Computed values

- L12 Pt₃Ga: LAK density of electronic states g(E) within roughly 0.2 eV on either side of the Fermi level 0.694 states/eV per atom, average electron speed at the Fermi level 3.559 10⁵ m/s
- TaNbP2 [Pmm2], Pmm2 order with 38% unlike pairs: r²SCAN mean atomic volume 16 Å3/atom
- SnPtSe4 [P-3m1], -0.75% biaxial strain in the (0001) plane: rVV10 density of electronic states g(E) within roughly 0.2 eV on either side of the Fermi level 0.170 states/eV per atom, strain energy 1.025 meV/atom, average in-plane stress (tensile positive) -0.915 GPa
- Ba₂PbSnO₆ [P4/mmm, no. 123]: r²SCAN (remark: doubtful) density of electronic states g(E) within roughly 0.2 eV on either side of the Fermi level 0.031 states/eV per atom
- CuV₂O₆ [P1̄, no. 2], -1.5% (010) biaxial strain: GGA-PBEsol lattice parameter a 3.533 angstrom, b-axis length 4.863 angstrom, c 6.596 angstrom, density ρ 4.156 g/cm^3, mean nearest-neighbor separation 1.732 angstrom, shortest bond length from V to its first coordination sphere 1.662 angstrom; vs measured: CuV2O6 (P-1): a = 3.543 Å (diffraction, on the paper's own axes)
- ThCr2Si2-type PrCo2Si2 [I4/mmm], +0.8% biaxial strain in the (001) plane: CHGNet 0.3.0 (machine-learned potential) mean atomic volume 16 Å3/atom
- TiSi₅C₆ [P3m1, no. 156]: GLLB-SC electron effective mass m* 0.64 m0
- FeMo₂ [P3̄m1, no. 164], ordering with P3̄m1 symmetry, 50% of pairs unlike: PET-OMat-S (machine-learned potential) mean atomic volume 15 Å3/atom